{"compound": "Fe2SiO3Se", "space_group": "P-1", "method": "r2SCAN+rVV10", "calculated smallest direct band-gap energy E_g,dir [eV]": 0.33}
{"compound": "boron trioxide (B2O3)", "space_group": "P1", "method": "HSE", "calculated smallest direct band-gap energy E_g,dir [eV]": 8.45}
{"compound": "sinoite (disilicon dinitride oxide)", "method": "HSE", "calculated smallest direct band-gap energy E_g,dir [eV]": 6.60}
{"compound": "Mg2SeBr2", "space_group": "R-3m", "method": "HSE", "calculated smallest direct band-gap energy E_g,dir [eV]": 4.25}
{"compound": "CaSmNiFeO6", "space_group": "P21", "method": "r2SCAN+U", "remark": "4f levels left out", "calculated smallest direct band-gap energy E_g,dir [eV]": 0.47}
{"compound": "double perovskite cesium silver indium bromide", "space_group": "Fm-3m", "experiment": "optical gap 2.36 eV (powder, diffuse reflectance)", "method": "HSEsol", "calculated smallest direct band-gap energy E_g,dir [eV]": 1.24, "D_calc [g/cm3]": 4.93, "energy above the lowest-energy combination of other phases [meV atom⁻¹]": 5}
{"compound": "CdZnSb4", "space_group": "F222", "system": "treated as non-magnetic", "method": "r2SCAN+rVV10", "calculated smallest direct band-gap energy E_g,dir [eV]": 0.34}
{"compound": "CaIr2O5", "space_group": "P-1", "method": "r²SCAN", "calculated smallest direct band-gap energy E_g,dir [eV]": 0.45}
{"compound": "Cs2Ag2ZnAs2", "space_group": "C2/m", "method": "HSE", "calculated smallest direct band-gap energy E_g,dir [eV]": 2.45}
{"compound": "BaCaLaF7", "space_group": "P21/c", "system": "no spin", "method": "r2SCAN+U", "calculated smallest direct band-gap energy E_g,dir [eV]": 7.01}
{"compound": "LiCuO2", "space_group": "Fd-3m", "method": "HSE", "calculated smallest direct band-gap energy E_g,dir [eV]": 2.51, "D_calc [g/cm3]": 5.02, "energy above the lowest-energy combination of other phases [meV atom⁻¹]": 57}
{"compound": "HfV2O5", "space_group": "Cc", "method": "r2SCAN+U", "calculated smallest direct band-gap energy E_g,dir [eV]": 0.88}
{"compound": "Mn5Fe2S8", "space_group": "Aea2", "method": "HSE", "calculated smallest direct band-gap energy E_g,dir [eV]": 1.69}
{"compound": "BiSnCl5", "space_group": "P-1", "method": "r2SCAN+rVV10", "calculated smallest direct band-gap energy E_g,dir [eV]": 3.05}
{"compound": "Y2MgAl4TiO12", "space_group": "Pm", "method": "HSE", "calculated smallest direct band-gap energy E_g,dir [eV]": 4.58}
{"compound": "CoSnNbO6", "space_group": "Pnc2", "system": "treated as non-magnetic", "method": "r2SCAN+U+rVV10", "calculated smallest direct band-gap energy E_g,dir [eV]": 2.15}